DFT results

[DFT (LDA)] Mn3Ge in Pm-3m, spins 120° order: computed band gap = 0.00 eV [measured: Mn3Ge (phase not stated): band gap = 0 eV (a metal, no gap)]
[HSE12s] Cs2MoF6 in P-3m1: computed band gap = 2.77 eV
[HSE06+D3] BiNS2Cl6 in Immm: computed band gap = 1.71 eV
[evGW0@r2SCAN] rutile-type silicon dioxide: computed band gap = 8.77 eV [measured: optical gap = 8.75 eV (single crystal, 290 K, optical absorption threshold)]
[PBEsol+DMFT] LaCo2Zn2 in I4/mmm, same cell size and shape as LaPt2Zn2: computed band gap = 0.00 eV
[hybrid DFT (HSE06)] Sr2IrGa2 in C2/m: computed band gap = 0.00 eV
[DFT (PBEsol)] calcium metavanadate in P-31m, same cell size and shape as SrV2O6: computed band gap = 1.77 eV
[M06] Ag2SbGaSe4 in Ama2: computed band gap = 1.06 eV
[hybrid DFT (HSE06)] aluminum tetraoxycarbide in Cmc21, uniaxial [100] strain of -0.5%: computed band gap = 5.23 eV
[DFT (PBEsol)] Sr2CoAl in R3m: computed band gap = 0.00 eV
[DFT (PBEsol)] BaSrH2Br4 in Pm: computed band gap = 4.64 eV
[PBEsol+DMFT] Hf3Mo2C3N2 in I4/mmm: computed band gap = 0.00 eV
[HSE12s] CrBiS2 in C2/m: computed band gap = 0.00 eV
[hybrid DFT (HSE06)] Ag2Sn5 in C2/m, on the lattice of Ag2In5: computed band gap = 0.00 eV
[hybrid DFT (HSE06)] beta-MoSi2 in P6222, -1.5% uniaxial strain along [11-20], other dimensions held: computed band gap = 0.51 eV
[hybrid DFT (HSE06)] calcium scandate in Pnma, under an applied pressure of 10 GPa: computed band gap = 5.20 eV
[WC] LiYbSe2 in R-3m, same cell size and shape as LiYbS2: computed band gap = 0.00 eV
[hybrid DFT (HSE06)] RuCoCuAl in P4mm, [001]–[110] shear strain: +1.5%: computed band gap = 0.00 eV
[hybrid DFT (HSE06)] LiLa2RuO6 in P21/c, -2.4% (001) biaxial strain: computed band gap = 2.19 eV
[HSE06+D3] C5H5FBrN in P21/m, under an applied pressure of 6 GPa: computed band gap = 3.26 eV
[DFT (PBEsol)] Mo2CrRuN4 in P3m1, P3m1 chemical order, 4% hetero-pairs: computed band gap = 0.00 eV
[DFT (PBEsol)] bilayer strontium ruthenate in I4/mmm, -1% (110) biaxial strain: computed band gap = 0.00 eV
[HSE06+D3(BJ)] Ag2SbF8 in C2/m: computed band gap = 0.00 eV
[hybrid DFT (HSE06)] Ta5C3Sb2 in R-3m: computed band gap = 0.00 eV